Calculated properties

At the r²SCAN level, Al2NP [Cm, #8] shows a volume of 14.7 Å^3/atom.

According to r²SCAN, Co4Al5Si [C2/m, #12] has a volume of 13.0 Å^3/atom.

According to r²SCAN, Co2CuAl4 [I4/mmm] has a volume of 13.2 Å^3/atom.

At the PET-OMat-S (machine-learned potential) level, Sc7Ge2Te2 [Imm2] shows a volume of 22.6 Å^3/atom.

At the r²SCAN level, PbSnS2 [C2/m, #12] shows a volume of 25.6 Å^3/atom.

At the SevenNet-l3i5 (machine-learned potential) level, WC-type MoC shows a volume of 10.5 Å^3/atom.

According to GGA-PBEsol, MgCoGa2 [P21/c] has a volume of 14.8 Å^3/atom.

According to GGA-PBEsol, Ti4MoC4 [I4/m] has a volume of 10.9 Å^3/atom.

At the r²SCAN level, Ba2MgAu6Si [R-3m] shows a volume of 24.5 Å^3/atom.

At the GGA-PBEsol level, MnFe3Pt2Al6 [I4mm] shows a volume of 12.5 Å^3/atom.

Experiment gives CoPtF6 (R-3) a volume of 12.46 Å³/atom (diffraction). According to GGA-PBEsol, CoPtF6 [R-3, #148] has a volume of 12.4 Å^3/atom.

At the r²SCAN level, Ti2VSi2Ge [Cmmm, #65] shows a volume of 14.3 Å^3/atom.